[r²SCAN+rVV10] SrPbCl6 (R-3m), on the lattice of SrPtCl6: electron band mass = 0.20 mₑ
[HSE06] CaBiPO6 (P312): electron band mass = 0.51 mₑ
[HSE12] C16H4F6P2Se2 (P-1), at 1.5 GPa: electron band mass = 3.04 mₑ
[optB88-vdW] Sn4H8N2S2 (C2/c): electron band mass = 0.71 mₑ
[PBEsol] InGaP2 (P3m1), -1.5% biaxial strain in the (0001) plane: electron band mass = 0.16 mₑ; vs measured: InGaP2 (alloy, F-43m): electron mass = 0.092 m_e (film, optically detected cyclotron resonance)
[r²SCAN+rVV10] NiPtO4 (P-3m1): electron band mass = 1.23 mₑ
[LAK] Cd4SnSiO8 (P2/m), at 3 GPa: electron band mass = 0.21 mₑ
[HSE06+D3(BJ)] C6Cl4S4 (P2_1/c), -1.2% uniaxial strain along [001]: electron band mass = 1.34 mₑ
[rMS-RPBEl] MgAg2ZrSe4 (I-4), +2.4% biaxial strain in the (001) plane: electron band mass = 0.71 mₑ
[r2SCAN] Pb2Zn3STe4 (R3m), on the lattice of Cd2Zn3STe4: electron band mass = 0.63 mₑ
[r²SCAN+rVV10+SOC] Sc2Te2ClBr (Cm) (remark: doubtful): electron band mass = 1.44 mₑ
[LAK] KNbO3 (Pm-3m), at 4 GPa (remark: doubtful): electron band mass = 0.43 mₑ
[WC] AuInGeSe4 (I-4), on the lattice of AgInGeSe4 (remark: doubtful: the gap is so narrow that the bands may be inverted): electron band mass = 0.04 mₑ
[r2SCAN] Ga4Y3N7 (R3m): electron band mass = 0.34 mₑ
[r2SCAN] zinc-blende BeS (F-43m), +1% biaxial strain in the (001) plane: electron band mass = 0.37 mₑ
[PBEsol+D3(BJ)] Ba2SiO4 (P2_1/m), -1.2% biaxial strain in the (100) plane: electron band mass = 0.44 mₑ
[r²SCAN+D3(BJ)] C10H8Cl2F2N2Pt (P-1): electron band mass = 2.43 mₑ
[SCAN] YAuO2 (P6_3/mmc), -3% uniaxial strain along [11-20]: electron band mass = 0.43 mₑ
[r2SCAN] SnGe5SeTe5 (Cm), -1.5% uniaxial strain along [001]: electron band mass = 0.23 mₑ
[r2SCAN] ZrTiO4 (Pmmm), -2.4% uniaxial strain along [010] (remark: doubtful): electron band mass = 0.96 mₑ
[PBEsol] SrSiF6 (R-3), on the lattice of SrGeF6: electron band mass = 0.60 mₑ
[r²SCAN+D3(BJ)] C4H12Si (Pnma), at 4 GPa: electron band mass = 0.60 mₑ
[r²SCAN+rVV10] C30H18 (P21/c), at 2 GPa: electron band mass = 1.79 mₑ
[r2SCAN] Sr2SiCN4 (C2/m), -1.6% biaxial strain in the (001) plane: electron band mass = 0.59 mₑ
[HLE17] SrO2 (Pnma) (remark: doubtful: the k-points may have missed a band edge, or a crossing of bands): electron band mass = 1.43 mₑ
[PBEsol] GeSi3O8 (P2/m): electron band mass = 0.46 mₑ
[r2SCAN] Li8TiSnO8 (Amm2): electron band mass = 0.77 mₑ
[PBEsol] Cs2LiScCl6 (Fm-3m) (remark: doubtful): electron band mass = 2.22 mₑ
[PBEsol] GeHfO3 (Pm-3m), at 3 GPa: electron band mass = 0.27 mₑ
[PBEsol] Zn2HgS2Te (I-4m2), at 3 GPa: electron band mass = 0.08 mₑ
[PBEsol] Ag2CdSiSe2Te2 (Cm) (remark: doubtful: the gap is so narrow that the bands may be inverted): electron band mass = 0.05 mₑ
[TASK] 3R-WS2 (remark: doubtful): electron band mass = 0.44 mₑ